Computed values

orthorhombic ZnGaAlO4 in Imma, -0.5% biaxial strain in the (001) plane / PBE+D4 / theoretical band gap: 3.23 eV
cubic Cs2GeI6 in Fm-3m, -1.2% uniaxial strain along [110] / HSE06 (remark: doubtful: the step to a band edge, which was taken from another method's bands, may not hold here) / theoretical band gap: 0.00 eV
InScS3, isolated sheet / PBEsol / theoretical band gap: 2.01 eV
LaGaO3 in Pm-3m, at 4 GPa / HSE06@PBE / theoretical band gap: 5.09 eV [measured: LaGaO3 (Pnma) at ambient pressure: band gap 4.4 eV]
trigonal SnSi3 in P3m1, at 2 GPa / PBEsol / theoretical band gap: 0.00 eV
cubic potassium hexachlorotellurate(IV) in Fm-3m / B3LYP / theoretical band gap: 3.60 eV
rhombohedral SrBi2SnO6 in R32 / PBE / theoretical band gap: 0.69 eV
sphalerite zinc(II) selenide / GW (G₀W₀@PBE) / theoretical band gap: 2.11 eV [measured: band gap 2.7 eV (bulk)]
trigonal Ag5SnPbO6 in P312, -1.5% uniaxial strain along [11-20] / RPBE / theoretical band gap: 0.00 eV
rhombohedral CaSc2NbO6 in R32 / PBEsol / theoretical band gap: 0.00 eV
orthorhombic InB2AlP4 in Amm2, -1% uniaxial strain along [001] / HSE06@PBE / theoretical band gap: 1.06 eV
orthorhombic HfZr3O8 in Amm2, +1% biaxial strain in the (010) plane, other dimensions held / HSE06@PBE / theoretical band gap: 6.14 eV